First-principles data

DFT-LDA gives Ga2Al2PAsSb2 [Amm2] an energy of mixing from Ga4PAsSb2 and Al4PAsSb2 in the Amm2 structure of 4.334 meV/atom, a shear modulus (Hill average) of 39.16 GPa, a Young's modulus (Hill average) of 98.25 GPa, a highest zone-centre vibration of the computed cell of 386.3 cm⁻¹, a Poisson's ratio (Hill average) of 0.254 and a Vickers hardness (empirical estimate) of 5.914 GPa.
r2SCAN+SOC predicts that GaCuMg4 [I422] ((100) in-plane biaxial strain of +1.5%) has a computed band gap of 0.00 eV.
r2SCAN meta-GGA gives BiScCa2O6 [R-3] a volume of 13.2 Å³/atom.
SevenNet-l3i5 (machine-learned potential) gives CdPbCaO2Cl2 [Cm] a bulk modulus of 34 GPa.
TASK predicts that AlIn2P2As [P3m1] has a mean electron mass of 0.14 m_e.
r2SCAN meta-GGA predicts that Ge3SSe2 [C2/c] has a mean distance from the Ge site to its 6 nearest neighbours of 2.776 Å.
HSE06 hybrid DFT predicts that AgAu3 [Pmm2] (under 1.5 GPa) has a volume of 17.4 Å³/atom.
MS1 predicts that ordered HfTe1.5Se0.5 [Cm] has a density of states within about 0.4 eV of the Fermi level of 0.201 states/eV per atom.
r2SCAN meta-GGA predicts that Cd2MgBeTe4 [P-42m] ((001) in-plane biaxial strain of -0.8%) (remark: without LO-TO splitting) has a top optical phonon of 392 cm-1.
HSE06 hybrid DFT predicts that Zn2AuHf [F-43m] has a volume of 16.9 Å³/atom.
r2SCAN meta-GGA gives ReB2 [R-3m] a lowest optical phonon at the zone centre (negative if imaginary) of 91.74 cm⁻¹.
r2SCAN meta-GGA gives In3AuAs2Te2 [P-4m2] (+2.25% shear deformation between [110] and [001]) a mean distance to the nearest neighbour of 2.681 Å, a shortest distance from As to its first shell of neighbours of 2.658 Å and a longest distance from As to its first shell of neighbours of 2.674 Å.
r2SCAN meta-GGA gives Sc2PbZrO6 [R3] a computed band gap of 3.64 eV.
r2SCAN meta-GGA predicts that AuAg3Se2 [R-3c] (lattice fixed to that of Na3AuSe2) has a computed smallest direct gap of 1.356 eV. Experiment gives unstrained AuAg3Se2 (I4132) a band gap of 0.9 eV (powder, diffuse reflectance).
BLYP predicts that Cu7P [Fm-3m] has an energy of formation of 0.09 eV/atom.
r2SCAN meta-GGA gives FeNi3Al4 [P4/mmm] (-2.4% biaxial strain in the (100) plane) a lowest optical phonon at the zone centre (negative if imaginary) of 130.4 cm⁻¹.